Calculated properties

Q: What does r2SCAN meta-GGA give for ScNi2Si2 in I4/mmm?
A: The lowest zone-centre optic mode frequency (negative when imaginary) is 174.9 cm^-1.

Q: What does PBEsol+DMFT give for Al2Co2GeSi in Imma?
A: The largest lasting magnetic moment of any d shell in the paramagnetic regime is 0.247 μB, the maximum short-time (τ = 0) d-shell moment is 1.339 μB and the mass enhancement m*/m is 1.411.

Q: What does DFT-LDA give for HfPtSe6Zr in P3m1?
A: The E_form is -1.03 eV/atom.

Q: What does mTASK give for BrClHNa in Cm (+0.75% biaxial strain in the (100) plane)?
A: The theoretical smallest direct gap is 7.882 eV.

Task: estimate the DFT (PBEsol) result for CdS2SeTeZn3 in Pmm2.
Answer: bulk modulus K 63 GPa

Q: What does MS2 give for AlMo2W in Fm-3m (on the lattice of Ti2WAl)?
A: The average DOS within approximately ±0.2 eV of the Fermi level is 0.897 states/eV per atom and the mean Fermi speed is 4.159 10⁵ m/s.

Task: estimate the DFT (PBEsol) result for CHf2Pb MAX phase (-1.5% biaxial strain in the (0001) plane).
Answer: average DOS within approximately ±0.2 eV of the Fermi level 0.418 states/eV per atom, elastic strain energy 6.662 meV/atom and mean biaxial stress (tension positive) -3.649 GPa

Task: estimate the r2SCAN meta-GGA result for AgO6P3 in P2/m.
Answer: largest normal-mode wavenumber at the simulation cell's Brillouin-zone center 878.1 cm^-1

Task: estimate the PET-OMAD-S (machine-learned potential) result for FRb3Te in Pm-3m (+3% biaxial strain in the (001) plane) (remark: without LO-TO splitting).
Answer: top zone-centre optical mode 201 cm^-1

Q: What does DFT (PBEsol) give for AgCsCu3K3 in Pmm2?
A: The E_form is 0.35 eV/atom.

Task: estimate the r2SCAN meta-GGA result for CaCdNi2 in R-3m.
Answer: average DOS within approximately ±0.2 eV of the Fermi level 0.524 states/eV per atom and mean Fermi speed 5.130 10⁵ m/s

Task: estimate the PET-OMat-S (machine-learned potential) result for Al2Te3 in Cc (at 1.5 GPa).
Answer: volume 31.3 A^3/atom

Q: What does r2SCAN meta-GGA give for Cs4IP in C2/m?
A: The largest normal-mode wavenumber at the simulation cell's Brillouin-zone center is 176.8 cm^-1.

Q: What does HSE06 hybrid DFT give for AlH5Tl2 in P4/mmm?
A: The second-order elastic constant C13 is 17.65 GPa, the second-order elastic constant C33 is 59.66 GPa, the second-order elastic constant C44 is 10.36 GPa, the Voigt-Reuss-Hill Poisson ratio ν_VRH is 0.287, the longitudinal sound velocity v_l (polycrystalline) is 2.623 km/s and the aggregate shear-wave velocity V_S is 1.432 km/s.

Q: What does r2SCAN meta-GGA give for SrCdBiF in P4/nmm (-2% uniaxial strain along [110]) (remark: without LO-TO splitting)?
A: The top zone-centre optical mode is 231 cm^-1.

Task: estimate the B3PW91 result for Al3GaP2Sb2 in R3m (+2.4% shear strain between [11-20] and [1-100]).
Answer: theoretical smallest direct gap 0.803 eV

Task: estimate the HSE06 hybrid DFT result for As2CaOs2 in I4/mmm.
Answer: average DOS within approximately ±0.2 eV of the Fermi level 0.222 states/eV per atom

Q: What does optB86b-vdW give for Mo3S5Se3Ti in P3m1 (on the lattice of TiSn3S5Se3)?
A: The theoretical electronic band gap is 0.00 eV.

Task: estimate the LDA (VWN) result for Nb3Ta in P2/m.
Answer: average DOS within approximately ±0.2 eV of the Fermi level 1.519 states/eV per atom and mean Fermi speed 4.025 10⁵ m/s

Task: estimate the r2SCAN+rVV10 result for Pt2Si in P-62m.
Answer: volume 14.4 A^3/atom
When Pt2Si (I4/mmm) is measured, the volume is 15.49 Å³/atom (diffraction).

Q: What does DFT (PBEsol) give for Si6GeC5 in P31m (+1.5% shear strain between [1-100] and [0001]) (remark: without LO-TO splitting)?
A: The top zone-centre optical mode is 805 cm^-1.

Task: estimate the HSE12s result for BeTe2Zn in P-4m2 (-0.8% uniaxial strain along [110]).
Answer: theoretical electronic band gap 2.52 eV

Task: estimate the SevenNet-0+D3(BJ) (machine-learned potential) result for Cd2Mg4SOTe4 in C2.
Answer: bulk modulus K 45 GPa

Task: estimate the PET-MAD-S 1.6 (machine-learned potential) result for BaF2Sr in R-3m.
Answer: volume 28.4 A^3/atom

Task: estimate the r2SCAN meta-GGA result for AuMoZr2 in P4/mmm.
Answer: average DOS within approximately ±0.2 eV of the Fermi level 0.751 states/eV per atom, mean Fermi speed 4.120 10⁵ m/s, free-carrier plasma energy averaged over all directions 4.678 eV, intraband plasma energy for polarisation parallel to the basal plane 4.531 eV, c-axis Drude plasma frequency 4.959 eV and bulk resistivity × MFP, directional mean 11.06 10⁻¹⁶ Ω m²

Q: What does DFT (PBEsol) give for MgPtCuSn in F-43m?
A: The bulk modulus K is 123 GPa.

Q: What does DFT (PBEsol) give for Al7Ba2Ge in P-4m2?
A: The room-temperature resistivity is 24.8 μΩ·cm.

Task: estimate the DFT (PBEsol) result for MoW in P21/m.
Answer: volume 15.5 A^3/atom

Task: estimate the r2SCAN-L result for Al3CN2Ti6 in C2/m (remark: doubtful: it includes the strain energy of another functional's geometry).
Answer: E_form -1.05 eV/atom

Task: estimate the DFT (PBEsol) result for Cs2F6LiNa3 in C2.
Answer: E_form -2.70 eV/atom

Q: What does PET-OMat-S (machine-learned potential) give for Hf4Si4Ta3W in I-42m?
A: The Debye temperature from elastic constants is 284.3 K.

Q: What does PET-OMAD-S (machine-learned potential) give for AlAsIn5Sb5 in P3m1?
A: The lowest zone-centre optic mode frequency (negative when imaginary) is 24.05 cm^-1, the directionally averaged lattice thermal conductivity κ_L at 300 K is 7.775 W/m·K, the phonon thermal conductivity κ_ph in the plane normal to c at 300 K is 8.341 W/m·K, the κ_L,c(300 K) is 6.645 W/m·K and the Tr(κ_L)/3 at 300 K with zero isotopic mass variance is 7.815 W/m·K.